DFT results

| formula | symmetry | system | observed | method | remark | result |
|---|---|---|---|---|---|---|
| SnGe | P6̄m2 | +3% biaxial strain parallel to (112̄0) | - | PET-OMat-S (machine-learned potential) | - | E_strain 15.43 meV atom⁻¹; ⟨σ_∥⟩ (tension positive) 2.658 GPa |
| LiICl₂ | R3̄m | - | - | DFT (LDA) | - | V/N 28.8 Å³/atom |
| Ba2NbSnO6 | P4/mmm | - | - | DFT (PBEsol) | - | V/N 14.5 Å³/atom |
| Sb₃As | R3̄m | (0001) biaxial strain, ε_∥ = +3%, ε_⊥ = 0 | - | DFT (PBE) | without LO-TO splitting | highest-frequency Γ mode without LO–TO splitting 169 1/cm |
| GaAlSb₂ | P3m1 | - | - | HSE06@PBE | - | calculated direct gap E_g,dir 0.837 eV |
| Sc6InN7 | Immm | at 12 GPa | - | DFT (PBE) | - | calculated band gap 0.29 eV |
| MgScSe₂I | I4̄m2 | - | - | DFT (PBEsol) | - | m_h* (harmonic average over directions) 1.166 m₀; Voigt–Reuss–Hill shear modulus 12.46 GPa; E_VRH 34.15 GPa; elastic tensor component C11 53.16 GPa; elastic tensor component C12 29.32 GPa |
| In2GaAlO6 | Cm | - | - | PBE+D3 | doubtful: it includes the strain energy of another functional's geometry | ΔE_f -1.95 eV/atom |
| Ga₅AlP₆ | P3m1 | - | - | HSE06@PBE | - | calculated direct gap E_g,dir 2.141 eV |
| In₅GaP₂Sb₄ | Cm | - | - | DFT (PBE) | - | V/N 31.9 Å³/atom |
| TiSi₃O₈ | Cmmm | - | - | DFT (PBEsol) | - | V/N 8.5 Å³/atom |
| BiFeS3 | R3m | at 8 GPa | - | DFT (PBEsol) | - | a-axis lattice constant 6.313 Å; length of lattice vector c 7.346 Å; mass density 7.093 g/cm3; nearest-neighbor distance averaged over all atoms 2.262 Å; minimum first-shell distance around Fe 2.165 Å; longest center-to-vertex distance in the Fe coordination polyhedron 2.294 Å |
| rock salt ZrN | - | [001] axis strained uniaxially by +1.5% | unstrained ZrN (Fm-3m): volume 11.99 Å³/atom (diffraction) | AM05 | - | V/N 11.9 Å³/atom |
| PbFe₂HfO₆ | R3 | - | - | SevenNet-l3i5 (machine-learned potential) | - | lowest zone-centre optic mode frequency (negative when imaginary) 76.77 1/cm |
| RhSi | P2₁/c | -1.5% biaxial strain parallel to (100) | - | PET-OMAD-S (machine-learned potential) | - | E_strain 7.298 meV atom⁻¹; ⟨σ_∥⟩ (tension positive) -6.076 GPa |
| Sc₂GeHfO₇ | Cm | +2% biaxial strain parallel to (001) | - | DFT (r2SCAN) | - | V/N 13.8 Å³/atom |
| Hf3Ge3N8 | P-6 | - | - | PET-OMAD-S+D3(BJ) (machine-learned potential) | - | elastic tensor component C44 33.46 GPa; Voigt-Reuss-Hill Poisson ratio ν_VRH 0.379; longitudinal sound velocity v_l (polycrystalline) 4.964 km s⁻¹; transverse acoustic velocity v_T in polycrystalline form 2.189 km s⁻¹; Debye temperature Θ_D from the average sound velocity 303.3 K |
| breithauptite (NiSb) | - | [0001] axis strained uniaxially by +1% | - | DFT (LDA) | - | density of electronic states g(E) within roughly 0.2 eV on either side of the Fermi level 0.465 states/eV per atom; mean magnitude of the group velocity on the Fermi surface 6.463 10⁵ m/s; E_strain 0.504 meV atom⁻¹; uniaxial stress (tension positive) 1.557 GPa |
| Y3In3AlGaN8 | Cm | +1.2% uniaxial strain along [001] | - | DFT (LDA) | doubtful | m_h* (harmonic average over directions) 1.296 m₀ |
| Mg₄HfTiS₈ | P222₁ | - | - | PBEsol+U | - | m_h* (harmonic average over directions) 0.770 m₀ |
| NaBiF₄ | R3̄m | - | - | HSE06@PBE | - | calculated band gap 6.00 eV |
| Nb₄ZrN₅ | Immm | - | - | DFT (PBE) | - | ΔE_f -1.16 eV/atom |
| Dion–Jacobson layered perovskite CsLaNb₂O₇ | - | - | - | RPBE | - | m_h* (harmonic average over directions) 1.553 m₀ |
| Hg₃SO₆ | P3₁21 | +2.4% biaxial strain parallel to (0001) | - | rev-vdW-DF2 | doubtful: the gap is so narrow that the bands may be inverted | effective mass of electrons 0.30 m₀ |
| La₂Pd₂Pb | P4/mbm | - | volume 24.87 Å³/atom (diffraction) | DFT (PBE) | - | V/N 25.9 Å³/atom |
| Cs₄InNbBr₁₂ | R3̄m | [112̄0] axis strained uniaxially by -0.8% | - | PET-MAD-S 1.6 (machine-learned potential) | - | E_strain 0.097 meV atom⁻¹; uniaxial stress (tension positive) -0.108 GPa |
| TiIrSi₂ | Pmmm | - | - | DFT (PBEsol) | - | V/N 13.5 Å³/atom |
| Gd₃FeSi₃ | C2/m | - | - | PBE+U | - | V/N 20.4 Å³/atom |
| Li₄Ag₂ZnGe | R3m | [0001] axis strained uniaxially by +0.75% | - | DFT (PBEsol) | - | average Poisson strain -0.152 % |
| MnFe2Ni9 | Cmmm | +0.8% biaxial strain in the (001) plane | - | MACE-MPA-0 (machine-learned potential) | - | V/N 11.3 Å³/atom |
| AgAuTe | Cmcm | [001] axis strained uniaxially by -4.5% | - | DFT (PBEsol) | - | V/N 23.7 Å³/atom |
| SnNCl | P3m1 | [11̄00] axis strained uniaxially by -1% | - | PBE+D3(BJ) | - | E_strain 0.520 meV atom⁻¹; uniaxial stress (tension positive) -0.878 GPa |